Calculated properties

According to hybrid DFT (HSE06), AgInMo2O8 (space group C2/c) has a calculated minimum vertical gap between the valence and conduction bands of 4.39 eV, a calculated electronic band gap E_g with SOC included of 4.34 eV and a mass density of 4.49 g/cm3. In the lab, AgInMo2O8 (phase not stated) shows an optical gap of 2.25 eV (powder, nanostructure, hydrothermal nanosheets, from absorption edge, UV-vis diffuse reflectance). According to hybrid DFT (HSE06), InGeTe3 (space group R-3) has a calculated minimum vertical gap between the valence and conduction bands of 1.10 eV and a calculated electronic band gap E_g with SOC included of 0.78 eV. At the r2SCAN+U+rVV10 level, cubic Ca6MoO8 (space group Fm-3m) shows a calculated minimum vertical gap between the valence and conduction bands of 1.62 eV. At the hybrid DFT (HSE06) level, MgZn2O3 (space group Immm) shows a calculated minimum vertical gap between the valence and conduction bands of 2.37 eV. As measured, MgZn2O3 (alloy, P63mc) has a band gap of 3.99 eV (film, optical transmission). According to hybrid DFT (HSE06), PbAl2Ge2O8 (space group P21/c) has a calculated minimum vertical gap between the valence and conduction bands of 5.69 eV. According to r2SCAN+rVV10, cubic Cu2MnTe2 (space group F-43m) has a calculated minimum vertical gap between the valence and conduction bands of 0.79 eV. At the hybrid DFT (HSE06) level, K2CuP (space group Cmcm) shows a calculated minimum vertical gap between the valence and conduction bands of 1.99 eV. At the hybrid DFT (HSE06) level, Ruddlesden-Popper K3Zn2F7 shows a calculated minimum vertical gap between the valence and conduction bands of 7.98 eV.